| Formula | Space group | System | measured | Functional | Remark | Result |
|---|---|---|---|---|---|---|
| layered alpha-LiAlO2 | - | +3.38% [0001]/[1-100] shear strain | - | PBE+D3 | - | computed band gap 6.48 eV |
| rock-salt MgO | - | (111) in-plane biaxial strain of -1% | - | PBE | - | energy relative to the unstrained cell 2.293 meV/atom; mean in-plane stress, positive in tension -3.878 GPa |
| TiCuAl2 | P4/mmm, #123 | - | - | PBEsol | - | volume 14.3 Å³/atom |
| B2 PdCu | Pm-3m | +2% uniaxial strain along [110] | - | PBE | doubtful | density of states within about 0.2 eV of the Fermi level 0.626 states/eV per atom |
| δ′-NbN | P63/mmc | - | volume = 10.55 Å³/atom (diffraction) | PBEsol | - | volume 10.4 Å³/atom |
| Rb2PtC2 | P-3m1, #164 | - | highest zone-centre phonon = 1833 cm⁻¹ (powder, Raman) | PBEsol | without LO-TO splitting | highest zone-center phonon frequency 1791 cm-1 |
| SnSi5 | I-4m2, #119 | (001) in-plane biaxial strain of +1.5% | - | r2SCAN | - | computed smallest direct gap 0.426 eV |
| Al2ScInN4 | P4mm, #99 | - | - | PBEsol | - | lowest optical phonon at the zone centre (negative if imaginary) 52.13 cm⁻¹ |
| Pd2AuInSn | P3m1, #156 | - | - | PET-MAD-S 1.6 (machine-learned potential) | - | shear modulus (Hill average) 28.73 GPa; Young's modulus (Hill average) 79.12 GPa; elastic constant C11 147.4 GPa; elastic constant C12 98.62 GPa; elastic constant C13 69.86 GPa; elastic constant C33 193.4 GPa |
| BaLi | Pm-3m, #221 | - | - | PBEsol | - | electrons' mean free path at 300 K 3.581 nm |
| WTaC2 | P3m1, #156 | - | - | r2SCAN+SOC | - | density of states within about 0.2 eV of the Fermi level 0.577 states/eV per atom; mean Fermi velocity 3.725 10⁵ m/s |
| ordered ZnSe0.5Te0.5 | P-4m2, #115 | - | ZnSe0.5Te0.5 (alloy, F-43m): band gap = 2.3 eV | PBEsol | - | computed band gap 0.90 eV |
| HfSiC2 | R3m | +1.2% biaxial strain in the (0001) plane | - | PBEsol | without LO-TO splitting | highest zone-center phonon frequency 772 cm-1 |
| B2 AlNi | - | - | shear modulus = 71.5 GPa (polycrystal, 295 K), Young's modulus = 188 GPa (polycrystal, 298 K), C11 = 204.6 GPa (single crystal), C12 = 143 GPa (B2, single crystal, 298 K), C44 = 112.1 GPa (single crystal) | PBEsol | - | shear modulus (Hill average) 79.47 GPa; Young's modulus (Hill average) 206.8 GPa; elastic constant C11 224.8 GPa; elastic constant C12 147.9 GPa; elastic constant C44 128.6 GPa; highest zone-centre vibration of the computed cell 343.9 cm⁻¹ |
| ordered ZnS0.5Se0.5 | P-6m2, #187 | - | - | MACE-MPA-0 (machine-learned potential) | - | formation energy -0.44 eV/atom |
| L12 Au3Cu | - | - | volume = 15.76 Å³/atom (diffraction) | PET-OMat-S (machine-learned potential) | - | volume 16.5 Å³/atom |
| ordered Hf0.25Ti0.75N | P4/mmm, #123 | - | - | HSEsol | - | computed band gap 0.00 eV |
| AlB2-type HfB2 | - | - | bulk modulus = 282 GPa (powder, radial X-ray diffraction under pressure) | PBE | - | bulk modulus 253 GPa |
| LaIr2Si2 | I4/mmm, #139 | - | LaIr2Si2 (P4/nmm): band gap = 0 eV (a metal, no gap) | LAK | - | computed band gap 0.00 eV |
| MgBe2N2 | P-3m1 | at 1.5 GPa | - | GW (G0W0 from PBEsol) | - | computed smallest direct gap 6.920 eV |
| NaH | Fm-3m | - | bulk modulus = 19.4 GPa (powder, high-pressure X-ray diffraction) | PBE | - | bulk modulus 23 GPa |
| heazlewoodite (Ni3S2) | - | - | formation enthalpy = -216 kJ/mol (298 K) | PET-OMat-S (machine-learned potential) | - | formation energy -0.36 eV/atom |
| rock-salt CdO | - | - | band gap = 0.84 eV (rocksalt, 300 K, indirect) | r2SCAN | doubtful: so small a gap may close between the k-points | computed band gap 0.10 eV |
| rock-salt CdS | Fm-3m, #225 | - | CdS (F-43m): volume = 24.81 Å³/atom (diffraction) | MS2 | - | volume 20.2 Å³/atom |